Computed values

crystal	space group	system	experiment	method	remark	result
RaNiO3	P63/mmc	temperature: 300	-	HSE06	-	phonon thermal conductivity along c at room temperature from Boltzmann transport calculations with the HSE06 hybrid functional 56.39 W/m·K
TeSe2	C2/m	-	-	r2SCAN+rVV10	-	incompressibility 29 GPa
Fe3Co2Ir3	R-3m	(21-31)-oriented surface	-	r2SCAN	-	surface energy σ 2.60 J/m²
KNa2PO4	Pmn21	-	-	r2SCAN	-	ε(0) 5.8
CaDy2Ta2WN6	Pnma	-	-	Boltzmann equation in r2SCAN	without scattering by electrons; metallic, and in good metals electrons carry most of the heat; the lattice part leaves out scattering by electrons, so may be too high	κph anisotropy ratio (max/min, 300 K, r2SCAN-BTE) 1.86; lowest principal lattice thermal conductivity at room temperature from the phonon Boltzmann equation with r2SCAN force constants 5.88 W/m·K; r2SCAN direction-averaged lattice thermal conductivity κL at room temperature 7.9 W/m·K
Ta3V5O20	P1	-	-	r2SCAN+U	-	atomic volume 15.8 Å³/atom
m-LaNbO4	-	-	optical gap 4.35 eV (from a fit that allows for excitons, at an unstated temperature, by diffuse reflectance, on a powder)	HSE06	-	theoretical band-gap energy 5.33 eV
TaW3	Fm-3m	-	-	r2SCAN	-	spin polarization of the current (negative for minority spin) 0.00 %; ωp,min over all directions 6.94 eV; maximum plasma frequency over all directions 6.94 eV; resistivity–MFP product 9.8 10⁻¹⁶ Ω m²; resistivity–mean free path product along the most favorable axis 9.8 10⁻¹⁶ Ω m²; resistivity times electron mean free path along the axis where the product is largest 9.8 10⁻¹⁶ Ω m²
Nb7V2O10	P4/mmm	-	-	r2SCAN+U, with independent particles	-	imaginary part of the film's refractive index at 365 nm 1.94; n (film, λ = 365 nm) 2.32
PtSbAs	P213	temperature: 300	-	Boltzmann equation in r2SCAN	-	mean κ_lat at room temperature obtained by solving the phonon Boltzmann equation with r2SCAN force constants 18.06 W/m·K; lowest principal lattice thermal conductivity at room temperature from the phonon Boltzmann equation with r2SCAN force constants 18.06 W/m·K; κph anisotropy ratio (max/min, 300 K, r2SCAN-BTE) 1.00; average frequency-normalised phonon linewidth at room temperature (Boltzmann transport, r2SCAN) 0.29 %; r2SCAN BTE coherent share of κ_lat at room temperature 0.29 %
wurtzite MgTe	P63mc	-	-	r2SCAN	-	high-frequency dielectric constant ε∞ 4.95; lowest zone-centre optical mode frequency 42 cm^-1; wavenumber of the highest vibrational mode at the Brillouin zone center with TO–LO splitting 288 cm^-1
KP3	R3	-	-	HSE06	-	theoretical direct gap Eg^dir 2.78 eV; ρ_calc 1.69 g/cc; signed distance to the hull of all other phases (positive above) 40 meV per atom
MgAl2O4 spinel	Fd-3m	-	linear thermal expansion coefficient 7.6 10⁻⁶/K (cubic, 298 K)	r2SCAN	-	r2SCAN full-QHA average linear CTE at room temperature 5.8 10⁻⁶/K; proportion of the positive part of the thermal expansion coefficient α at room temperature cancelled by phonons with Grüneisen parameter γ < 0, from the r2SCAN functional 2 %; κ_lat/α_linear (r2SCAN, 300 K) 6.27 MW/m
AuSbTe	C2/c	temperature: 600, bands: hse06, carriers: holes, doping: 19	-	strained cells' stresses (r2SCAN+rVV10)	-	longitudinal modulus CL as entered in AMSET 72 GPa
Y4N3Br	P3m1	-	-	r2SCAN+rVV10	-	enthalpy of formation -1.84 eV per atom
Cu3Ga	P63/mmc	(20-21) surface	-	r2SCAN	-	surface energy σ 1.42 J/m²
TeO2	Pnma	-	-	r2SCAN	-	net magnetic moment μ 0.00 Bohr magnetons per atom
Be3Si2	P-3	-	-	r2SCAN	-	enthalpy of formation 0.11 eV per atom
Ca2Se7O16	P1	temperature: 300	-	r2SCAN	-	r2SCAN-BTE phonon thermal conductivity at room temperature, maximised over all directions 0.79 W/m·K; lattice contribution to the thermal conductivity at room temperature (directional average, single isotope per element, r2SCAN + BTE) 0.69 W/m·K; 4-phonon to total scattering rate ratio for heat-carrying modes (phonon BTE, r2SCAN, 300 K) 24.4 %; mean free path above which phonons carry half of the heat at room temperature (Boltzmann transport, r²SCAN) 7.2 nm; κL along a at room temperature (BTE, r2SCAN) 0.69 W/m·K; b-axis κl at room temperature obtained by solving the BTE with the r²SCAN functional 0.77 W/m·K
ScPtZn	Cmcm	(001)-oriented surface	-	r2SCAN	-	surface energy σ 1.52 J/m²
PrCuO3	R-3c	-	-	r2SCAN+U	-	atomic volume 11.3 Å³/atom
Cu3GaS4	I-42m	-	-	r2SCAN	-	enthalpy of formation -0.51 eV per atom
Ca2Pt3O8	R-3m	-	-	r2SCAN	-	incompressibility 133 GPa
SiTeS	P21/c	-	-	optB86b-vdW	-	atomic volume 28.8 Å³/atom
Na5C4S2	Immm	-	-	r2SCAN	-	atomic volume 17.9 Å³/atom
AgScS2	Fd-3m	-	-	r2SCAN+rVV10	-	enthalpy of formation -1.41 eV per atom
Ca3Pr5Zn4	P4/mmm	-	-	r2SCAN	-	incompressibility 35 GPa
Co3NiSi8	Pm-3m	-	-	r2SCAN	-	net magnetic moment μ 0.00 Bohr magnetons per atom
BaHfF6	R-3	-	-	r2SCAN	-	atomic volume 14.8 Å³/atom
tetragonal ZrOS	P4/nmm	-	-	r2SCAN	-	r2SCAN-BTE phonon thermal conductivity at room temperature, maximised over all directions 19.02 W/m·K
La8Mg2P3S6	R-3m	wavelength: 555, thickness: 200	-	PBEsol	-	reflectivity difference ΔR between polarisations at λ = 555 nm 1 points
RhVO4	P43	gap: HSE06, wavelength: 365, period: 100, width: 30, height: 150	-	Meep, on r2SCAN with the gap of HSE06	-	365 nm extinction ratio as a wire-grid polarizer 29.4 dB; wire-grid polarizer transmittance at 365 nm 65 %